Computed values

FeInIrO6 [P-31c]; r2SCAN+U; average volume per atom: 11 Å³/atom
cubic HfTi7N8 [No. 225]; r2SCAN meta-GGA; average volume per atom: 10 Å³/atom
monoclinic LiCr5Se8 [No. 8]; r2SCAN meta-GGA; average volume per atom: 22 Å³/atom
monoclinic FrRbAt2O6 [No. 6]; r2SCAN meta-GGA; average volume per atom: 19 Å³/atom
ScFe6Si6 [P6/mmm]; r2SCAN meta-GGA; average volume per atom: 13 Å³/atom
triclinic C2H10N12O [No. 2]; r2SCAN+rVV10; average volume per atom: 8 Å³/atom
tetragonal Ti5CoZn4 [No. 123]; r2SCAN meta-GGA; average volume per atom: 15 Å³/atom
AgNiS2 [R-3m]; r2SCAN meta-GGA; average volume per atom: 18 Å³/atom
monoclinic WCr5Ir6 [No. 10]; r2SCAN meta-GGA; average volume per atom: 14 Å³/atom
orthorhombic BaSi [No. 63]; r2SCAN meta-GGA; average volume per atom: 32 Å³/atom [measured: volume = 30.97 Å³/atom (diffraction)]
monoclinic Rb2Fe2Cl7 [No. 12]; r2SCAN+U+rVV10; average volume per atom: 32 Å³/atom
monoclinic CsGeAsTe3 [No. 11]; r2SCAN+rVV10; average volume per atom: 35 Å³/atom
orthorhombic La6ScMg5 [No. 65]; r2SCAN meta-GGA; average volume per atom: 31 Å³/atom
rhombohedral CsLiGa2H8 [No. 148]; r2SCAN meta-GGA; average volume per atom: 15 Å³/atom
triclinic Ag2CuCdCl6 [No. 1]; r2SCAN meta-GGA; average volume per atom: 23 Å³/atom
tetragonal Zr12ZnIn3 [No. 123]; r2SCAN meta-GGA; average volume per atom: 22 Å³/atom
orthorhombic Cs2MgZnP2 [No. 72]; r2SCAN+rVV10; average volume per atom: 27 Å³/atom
RbBeUS4 [P21/m]; r2SCAN meta-GGA; average volume per atom: 24 Å³/atom
trigonal Sc3ZrZn8 [No. 156]; r2SCAN meta-GGA; average volume per atom: 17 Å³/atom
tetragonal Y5PtCu4 [No. 123]; r2SCAN meta-GGA; average volume per atom: 21 Å³/atom
tetragonal Dy2CoGa8 [No. 123]; r2SCAN meta-GGA; average volume per atom: 18 Å³/atom
triclinic C30H22Co2N4O10 [No. 2]; r2SCAN+rVV10; average volume per atom: 9 Å³/atom
orthorhombic Ti4Sb2N [No. 55]; r2SCAN meta-GGA; average volume per atom: 17 Å³/atom
TaNbV2Ni2 [Amm2]; r2SCAN meta-GGA; average volume per atom: 14 Å³/atom
monoclinic PdH2S4O14 [No. 14]; r2SCAN+rVV10; average volume per atom: 12 Å³/atom
monoclinic MnCrTeO6 [No. 15]; r2SCAN+U; average volume per atom: 11 Å³/atom
GeSi2P4 [P-42m]; r2SCAN meta-GGA; average volume per atom: 19 Å³/atom
monoclinic C14H12BrF3O2 [No. 4]; r2SCAN+rVV10; average volume per atom: 10 Å³/atom
orthorhombic Co3Ni7 [No. 38]; r2SCAN meta-GGA; average volume per atom: 11 Å³/atom
triclinic C4H12N4O7Zn [No. 2]; r2SCAN+rVV10; average volume per atom: 8 Å³/atom [measured: volume = 8.97 Å³/atom (296 K, diffraction)]
monoclinic V2OF5 [No. 5]; r2SCAN+U; average volume per atom: 13 Å³/atom
rhombohedral LaIn2GaBr6 [No. 146]; r2SCAN+rVV10; average volume per atom: 36 Å³/atom